At the rev-vdW-DF2 level, Ge2NI (Pmn21) shows an electron effective mass of 0.55 m_e.

At the PBEsol level, VTaO$_{5}$ (P2$_{1}$/m, #11) (uniaxial strain ε = -0.5% along [100]) shows a theoretical band gap of 1.54 eV.

At the PBEsol level, Zr$_{4}$CN$_{3}$ (R$\bar{3}$m, #166) (under biaxial strain of +0.75% in the (10$\bar{1}$0) plane) shows a lattice constant c of 31.96 Å, a density of 7.155 g/cm³, a mean distance to the nearest neighbour of 2.284 Å, a shortest distance from C to its first shell of neighbours of 2.290 Å, a longest distance from C to its first shell of neighbours of 2.299 Å and a strain normal to the (10-10) plane of -0.495 %.

At the PBEsol level, D022 Ni$_{3}$V (I4/mmm, #139) (uniaxial strain ε = +1% along [001]) shows a mean transverse strain of -0.333 %.

According to HSE06, a 2D sheet of Sn$_{2}$Se$_{3}$S has an electron affinity of 5.28 eV.

At the PBE level, Ti$_{3}$SrBa$_{2}$O$_{9}$ (Cmmm, #65) (pressurized to 12 GPa) shows an electron effective mass of 0.57 m_e.

At the WC level, rock salt SnTe (under biaxial strain of +1% in the (001) plane) shows a volume of 32.4 Å³/atom. Experimentally, unstrained SnTe (Fm-3m) has a volume of 31.45 Å³/atom (diffraction).

At the LDA level, MoReS4 (P-6m2) (remark: doubtful: it includes the strain energy of another functional's geometry) shows a formation energy of -0.77 eV/atom.